{"formula": "Y4Bi3Te", "sg": "R-3m", "xc": "rev-vdW-DF2", "cell volume per atom [A^3/atom]": 30.5}
{"formula": "SrIn2P2", "sg": "P63/mmc", "xc": "r²SCAN+rVV10", "cell volume per atom [A^3/atom]": 26.1, "lab value": "volume 25.86 Å³/atom (90 K, diffraction)"}
{"formula": "Pb3GeTe4", "sg": "P4/mmm", "xc": "r²SCAN+rVV10", "cell volume per atom [A^3/atom]": 32.5}
{"formula": "Ba3TaP3O", "sg": "Pnma", "xc": "r²SCAN+rVV10", "cell volume per atom [A^3/atom]": 30.0}
{"formula": "Ag2ZnSnTeS3", "sg": "Cm", "xc": "hybrid DFT (HSE06)", "cell volume per atom [A^3/atom]": 25.2}
{"formula": "LiAlSi2O6", "sg": "C2/c", "xc": "DFT (r2SCAN)", "cell volume per atom [A^3/atom]": 9.7, "lab value": "volume 9.71 Å³/atom (54 K, diffraction)"}
{"formula": "TlSrCl3", "sg": "Cmcm", "xc": "r²SCAN+rVV10", "cell volume per atom [A^3/atom]": 30.3}
{"formula": "La(CN2)F", "sg": "Cmcm", "xc": "rev-vdW-DF2", "cell volume per atom [A^3/atom]": 13.2}
{"formula": "CuAlSnS4", "sg": "Imma", "xc": "r²SCAN+rVV10", "cell volume per atom [A^3/atom]": 18.8}
{"formula": "CuGeAsTe", "sg": "R3m", "xc": "r²SCAN+rVV10", "cell volume per atom [A^3/atom]": 24.2}
{"formula": "HgSb2", "sg": "P-3m1", "xc": "r²SCAN+rVV10", "cell volume per atom [A^3/atom]": 28.7}
{"formula": "Y3VO6", "sg": "Ia-3", "xc": "r²SCAN+U+rVV10", "cell volume per atom [A^3/atom]": 13.6}
{"formula": "Er2Mn2Si2C", "sg": "C2/m", "xc": "DFT (r2SCAN)", "cell volume per atom [A^3/atom]": 16.0}
{"formula": "MnBO3", "sg": "C2/c", "xc": "r²SCAN+U", "cell volume per atom [A^3/atom]": 9.2}
{"formula": "Tb2PdO4", "sg": "Cmce", "xc": "DFT (r2SCAN)", "cell volume per atom [A^3/atom]": 13.3}
{"formula": "As2Se3", "sg": "Pnma", "xc": "HSE06+D3", "cell volume per atom [A^3/atom]": 22.9, "lab value": "As2Se3 (P21/c): volume 25.93 Å³/atom (diffraction)"}
{"formula": "SrTiN2", "sg": "P4/nmm", "xc": "DFT (r2SCAN)", "cell volume per atom [A^3/atom]": 14.5}
{"formula": "Pd5Al2", "sg": "Ibam", "xc": "DFT (r2SCAN)", "cell volume per atom [A^3/atom]": 14.7}
{"formula": "Bi3ScO6", "sg": "R-3", "xc": "r²SCAN+rVV10", "cell volume per atom [A^3/atom]": 15.8}
{"formula": "RuPt8", "sg": "I4/mmm", "xc": "DFT (r2SCAN)", "cell volume per atom [A^3/atom]": 15.3}
{"formula": "Mn2SiB2", "sg": "Cmmm", "xc": "DFT (r2SCAN)", "cell volume per atom [A^3/atom]": 9.1}
{"formula": "Ti6Ge5", "sg": "Ibam", "xc": "DFT (r2SCAN)", "cell volume per atom [A^3/atom]": 15.9, "lab value": "volume 16.00 Å³/atom (diffraction)"}
{"formula": "Y4MnS7", "sg": "Cm", "xc": "DFT (r2SCAN)", "cell volume per atom [A^3/atom]": 22.0}
{"formula": "MgZnSeS", "sg": "P3m1", "xc": "DFT (r2SCAN)", "cell volume per atom [A^3/atom]": 22.8}
{"formula": "LaSc3Te6", "sg": "P21/m", "xc": "r²SCAN+rVV10", "cell volume per atom [A^3/atom]": 30.0}
{"formula": "Sc2(SO4)3", "sg": "R-3", "xc": "DFT (r2SCAN)", "cell volume per atom [A^3/atom]": 14.6, "lab value": "Sc2(SO4)3 (R-3c): volume 14.46 Å³/atom (diffraction)"}
{"formula": "V5Si3", "sg": "I4/mcm", "xc": "DFT (r2SCAN)", "cell volume per atom [A^3/atom]": 12.8, "lab value": "volume 13.21 Å³/atom (diffraction)"}
{"formula": "BaRu4Sb12", "sg": "Im-3", "xc": "DFT (r2SCAN)", "cell volume per atom [A^3/atom]": 24.3}
{"formula": "Fe2GeO5", "sg": "P-1", "xc": "r²SCAN+U", "cell volume per atom [A^3/atom]": 11.1}
{"formula": "RbHoTe4", "sg": "P4/nbm", "xc": "r²SCAN+U", "cell volume per atom [A^3/atom]": 35.7}
{"formula": "Hf2TaB6", "sg": "P6/mmm", "xc": "DFT (r2SCAN)", "cell volume per atom [A^3/atom]": 9.6}
{"formula": "sylvanite (AgAuTe4)", "xc": "r²SCAN+rVV10", "cell volume per atom [A^3/atom]": 28.4, "lab value": "volume 27.81 Å³/atom (diffraction)"}